Calculated properties

Within AFQMC on the volume (with the RPA's size correction and r2SCAN's curve), theta-Al2O3 in C2/m is found to have a B_0 (AFQMC) of 199 GPa and an equilibrium volume V_0 from auxiliary-field QMC of 9.45 A^3/atom. Experiment gives it a volume of 9.37 Å³/atom (diffraction). Experiment gives Al2O3 (corundum, R-3c) a bulk modulus of 253 GPa (isothermal, ruby, powder XRD).
Within AFQMC on the volume (with the RPA's size correction), Sr3SbBr3 in #221 is found to have a B_0 (AFQMC) of 27 GPa, an equilibrium volume V_0 from auxiliary-field QMC of 37.09 A^3/atom and a ΔV/V (AFQMC − DFT) of -2.4 %.